DFT results

La8P4S3 (No. 12), neutral La-site vacancy (V_{La}) (next to 3 P and 3 S), vs. pure elements, 30 atoms/cell by DFT-PBEsol -> defect formation enthalpy ΔH_f 4.5 eV
SnNb2MoS8 (No. 156), Bi dopant on a Nb site (Bi_{Nb}) (site 2 of 2), substitution level 1/6 by HSE06+D3(BJ) (remark: doubtful) -> total magnetization of the cell 3.813 Bohr magnetons
Y3Sc5S8 (No. 166), In dopant on a Sc site (In_{Sc}) (site 1 of 3), substitution level 1/10 by BEEF-vdW (remark: doubtful: it includes the strain energy of another functional's geometry) -> substitution energy E_sub 2.7 eV
Ba3Mn2WO9 (No. 164), neutral Li at an interstitial site (Li_{i}), supercell size: 30 atoms by SCAN0 -> total magnetization of the cell 17 Bohr magnetons, max. atomic spin moment m_s 4.227 Bohr magnetons
TaCo2B4 (001) surface (No. 71), film thickness 12.4 Å by HISS -> work function 5.5 eV
GaSiO3 (11-20) surface (No. 162), film thickness 4.7 Å by WC (remark: doubtful: it includes the strain energy of another functional's geometry) -> surface energy γ 1.2 J/m2
BaAu2BiSb (P4/nmm), (100) surface, 7.4 Å film by hybrid DFT (HSE06) -> DOS within ~0.2 eV of E_F 0.289 states/eV per atom
Nb3VO8 (C2/m) by DFT (r2SCAN) -> D_calc 4.670 g/cm3, avg. NN distance r_NN 1.874 angstrom, a-axis lattice constant 8.903 angstrom, b 5.932 angstrom, cell parameter along the c axis 6.163 angstrom, interaxial angle β in the conventional cell 90.91 deg
ordered Mg1.5Zn0.5In (No. 123) by MACE-MPA-0 (machine-learned potential) (remark: without LO-TO splitting) -> highest optical phonon frequency at Γ 181 cm-1
K2Mo3As3 (P-6m2), Ge substituting for As (site 1 of 2), 1 in 12 by DFT (LDA) (remark: doubtful: it includes the strain energy of another functional's geometry) -> substitution energy E_sub 1.1 eV
MgPd3P (010) surface (No. 11), film thickness 5.9 Å by hybrid DFT (HSE06) -> work function 4.2 eV
Zn12In (I4/mmm), Ga substituting for Zn (site 3 of 3), 4.17% Ga by DFT-PBEsol -> DOS within ~0.4 eV of E_F 0.299 states/eV per atom
ZnB2C8N8 (No. 164), ultrathin sheet, 1-layer by rev-vdW-DF2 -> EA 4.7 eV
Y2PtN2 (No. 139), O dopant on a N site (O_{N}), substitution level 1/10 by hybrid DFT (HSE06) -> substitution energy E_sub -2.9 eV
MoPtNi2 (I-4m2) by SevenNet-0 (machine-learned potential) (remark: doubtful: it relaxed to a cell whose proportions differ from the given one's by over 8%) -> atomic volume 13 Å³ per atom
Hg7ZnTe8 (Pm), As substituting for Te (site 4 of 8), 1 in 16 by DFT-PBEsol -> substitution energy E_sub 0.8 eV
CsTiTe2 (001) surface (No. 15), film thickness 8.8 Å by DFT-PBEsol -> surface energy γ 0.5 J/m2
post-perovskite MgGeO3 (Cmcm), Ta substituting for Mg, 1 in 6 by LAK (remark: doubtful) -> total magnetization of the cell 0.000 Bohr magnetons, max. atomic spin moment m_s 0.000 Bohr magnetons
RuCo3 (10-10) surface (No. 164), film thickness 6.7 Å by DFT (r2SCAN) -> avg. NN distance r_NN 2.434 angstrom, z_max − z_min of the slab's atomic positions 5.308 angstrom, minimum interatomic distance 2.384 angstrom
Cu4Zn2TiGeS8 (Pm) by hybrid DFT (HSE06) -> median of the optical transition energies 6.186 eV, formation energy referenced to the Pmn21 phases of Cu2ZnTiS4 and Cu2ZnGeS4 0.846 meV per atom
Ta7Se12 (No. 12) by HSE06+D3(BJ) -> DOS within ~0.4 eV of E_F 0.347 states/eV per atom
TaRu3Co2Al4 (No. 38) by PET-OMat-S (machine-learned potential) -> atomic volume 13 Å³ per atom
AgZn2BO4 (100) surface (No. 121), film thickness 4.7 Å by HLE17 -> theoretical direct band gap 1.929 eV
ordered Sn0.0625Ge0.75Si0.1875 (No. 156) by HSEsol -> theoretical energy separation between the highest filled and lowest empty states 0.199 eV
Rh5Cu (010) surface (No. 12), film thickness 7.5 Å by r2SCAN+D3(BJ)-ATM -> surface energy γ 2.7 J/m2
ordered CsZn3.5Cd0.5PAs2 (No. 42) by N12 -> atomic volume 22 Å³ per atom
MgSnFeF6 (100) surface (No. 5), film thickness 5.3 Å by r2SCAN+rVV10 -> net magnetization 0.4 μ_B/atom
rhombohedral BiFeO3 by DFT (r2SCAN) -> max. atomic spin moment m_s 3.881 Bohr magnetons; vs measured: ordered moment = 3.9 μB (for Fe, give or take 0.2, including the spin that spreads onto neighbouring oxygen, at 5 K, by inelastic neutron scattering, on a single crystal)
Ni5Ga2Sb (100) surface (No. 139), film thickness 5.6 Å by hybrid DFT (HSE06) -> theoretical band-gap energy 0.0 eV
Ca2NbN3 (001) surface (No. 15), film thickness 10.5 Å by DFT (LDA) -> EA 1.8 eV
HfVO4 (No. 13) by MACE-MPA-0 (machine-learned potential) (remark: without LO-TO splitting) -> highest optical phonon frequency at Γ 730 cm-1
AgIn2 (No. 225), neutral N at an interstitial site (N_{i}), supercell size: 24 atoms by hybrid DFT (HSE06) -> DOS within ~0.4 eV of E_F 0.326 states/eV per atom